DFT results

AlB2-type MnB2 (P6/mmm), +1.5% uniaxial strain along [1-100]; DFT-HSE06; electronic density of states near the Fermi level (within about 0.4 eV) 0.086 states/eV per atom; maximum zone-centre vibrational frequency of the computational cell 922.9 cm-1; maximum site-projected spin moment 3.637 μ_B; energy relative to the unstrained structure 2.700 meV atom⁻¹; σ (uniaxial, tension positive) 7.036 GPa; vs experimental value: unstrained MnB2 (P6/mmm): ordered moment = 2.6 μB (powder, for Mn, neutron diffraction)